[DFT-PBEsol] rubidium potassium tantalum oxide (RbKTa2O6) in Amm2: cell volume per atom = 12.9 Å3/atom
[PET-OMat-S (machine-learned potential)] D022 TaPd3 in I4/mmm: cell volume per atom = 15.6 Å3/atom; vs measured: volume = 15.01 Å³/atom (diffraction)
[DFT (LDA)] CrBr2 in C2/m (remark: not the ground state): max. atomic spin moment m_s = 3.389 μ_B
[MACE-MPA-0 (machine-learned potential)] indium scandium aluminum nitride (InSc2AlN4) in P-4m2: G_VRH = 46.55 GPa, polycrystalline Young's modulus (Hill) = 125.5 GPa, elastic constant C11 = 246.2 GPa, elastic constant C12 = 89.69 GPa, elastic constant C13 = 120.4 GPa, elastic constant C33 = 135.8 GPa
[DFT (LDA)] YZn3PAs2 in P-6m2, (11-20)-plane biaxial strain: +1.5%: calculated E_gap = 0.41 eV
[DFT-PBE] cadmium zinc oxide (CdZn5O6) in P3m1, +1% biaxial strain in (0001), no Poisson relaxation: average nearest-neighbor distance = 2.025 Å, shortest Cd nearest-neighbour distance = 2.177 Å, longest Cd bond length in the first coordination shell = 2.261 Å
[PBE+D3(BJ)] MoSeTe in P63mc: cell volume per atom = 21.7 Å3/atom
[PBEsol+D3] Ca2ZnO2Cl2 in I4/mmm, external pressure of 10 GPa: directional harmonic mean hole mass ⟨1/m_h*⟩⁻¹ = 0.675 m0
[DFT (LDA)] Sb2Te3, sheet: average nearest-neighbor distance = 2.895 Å, separation of the outermost nuclei along the surface normal = 6.480 Å, lattice constant a = 4.198 Å, lattice constant b = 10.29 Å, avg. 1NN shell distance (Te site) = 3.030 Å
[DFT-PBEsol] 4H-SiC in P63mc: lattice constant a = 3.083 Å, c-axis lattice parameter = 10.09 Å, crystallographic density D_x = 3.204 g/cm3, average nearest-neighbor distance = 1.888 Å, shortest C nearest-neighbour distance = 1.887 Å, longest C bond length in the first coordination shell = 1.898 Å; vs measured: a = 3.08 Å (4H, may contain about 1 at% Al, X-ray diffraction), density = 3.2 g/cm³ (4-layer polytype, ceramic, sintered, mixed 4H/6H, powder with 1.69 wt% O)
[DFT (LDA)] Li2N2S3O3 in C2, uniaxial ε_[100] = +2%, ε_⊥ = 0: strain-induced change in total energy = 1.102 meV/atom, uniaxial stress σ (positive in tension) = 1.355 GPa
[DFT-PBEsol] Ga4AlP2As3 in R3m, (0001)-plane biaxial strain: -1.5%: strain-induced change in total energy = 5.737 meV/atom, average in-plane normal stress (+ tensile, − compressive) = -2.759 GPa
[rev-vdW-DF2] molybdenum rhenium tin sulfide (MoReSn2S8) in Pmm2: heat of formation = -0.39 eV atom⁻¹
[EAM (force field)] Fe3Pd4Pt intermetallic in I4/mmm (remark: without LO-TO splitting): highest Γ-point phonon frequency = 238 cm^-1
[DFT-PBEsol] cubic AlP (remark: without LO-TO splitting): highest Γ-point phonon frequency = 434 cm^-1; vs measured: zone-centre TO phonon = 54.5 meV (zincblende)
[DFT-r2SCAN] strontium copper arsenide (SrCu2As2) in P-3m1, (0001)-plane biaxial strain: +1.2%: calculated E_gap = 0.00 eV; vs measured: unstrained SrCu2As2 (I4/mmm): band gap = 0 eV (a metal, no gap)
[PW91] filled skutterudite LaRu4P12 (remark: doubtful): density of states within about 0.4 eV of the Fermi energy = 0.178 states/eV per atom
[MACE-MPA-0 (machine-learned potential)] Hg2SbBr in P3m1: heat of formation = -0.13 eV atom⁻¹
[DFT-PBEsol] Ni3Sb2PBr in C2: lattice constant a = 11.08 Å, lattice constant b = 7.804 Å, c-axis lattice parameter = 7.821 Å, crystallographic density D_x = 7.333 g/cm3, average nearest-neighbor distance = 2.323 Å, β (conventional cell) = 134.7 deg
[MACE-MPA-0+D3(BJ) (machine-learned potential)] ordered Cd0.5Hg0.5S in Ima2: relative energy vs. R3m ordering = 0.206 meV/atom
[PBE+D3(BJ)] tin selenide (SnSe2) in P63/mmc: crystallographic density D_x = 6.266 g/cm3, average nearest-neighbor distance = 2.814 Å, lattice constant a = 3.834 Å, c-axis lattice parameter = 11.52 Å, minimum distance from Sn to any other atom = 2.814 Å; vs measured: SnSe2 (trigonal, P-3m1): density = 6.01 g/cm³
[PET-MAD-S 1.6 (machine-learned potential)] TaVCN in R3m: heat of formation = -0.94 eV atom⁻¹
[DFT-PBEsol] potassium zinc lutetium hydride (KZnLuH6) in P3m1: cell volume per atom = 9.9 Å3/atom
[DFT-PBEsol] Mn2FeCo3Ni6 intermetallic in Pmm2: calculated E_gap = 0.00 eV
[DFT-PBEsol] Al3PAs2 in P3m1, external pressure of 3 GPa: change in cell volume = -3.552 %
[DFT-PBE] ordered Mg0.5Zn0.5O in Pmn21: cell volume per atom = 12.3 Å3/atom
[DFT-PBEsol] BeZnSeTe in P3m1, +3% biaxial strain in (0001), no Poisson relaxation: electron effective mass = 0.21 m0
[DFT-PBEsol] high-temperature LaBO3, +2% uniaxial deformation along [001]: electron effective mass = 1.81 m0
[DFT-r2SCAN] K2CuSbBr6 in Fm-3m: lattice constant a = 10.82 Å, crystallographic density D_x = 3.900 g/cm3, average nearest-neighbor distance = 2.873 Å
[DFT-PBEsol] vanadium tungsten nitride (VWN2) in Pmm2, (001)-plane biaxial strain: +2.4%: density of states within about 0.2 eV of the Fermi energy = 0.490 states/eV per atom, strain-induced change in total energy = 27.41 meV/atom, average in-plane normal stress (+ tensile, − compressive) = 19.25 GPa
[DFT-PBE] Pb3Zn2SeTe4 in C2/m, uniaxial ε_[100] = +1.6%, ε_⊥ = 0: calculated direct band gap = 0.344 eV
[optB88-vdW] stannite-type Ag2ZnSnS4, +1.5% biaxial strain in (110), no Poisson relaxation: strain-induced change in total energy = 4.411 meV/atom, average in-plane normal stress (+ tensile, − compressive) = 1.867 GPa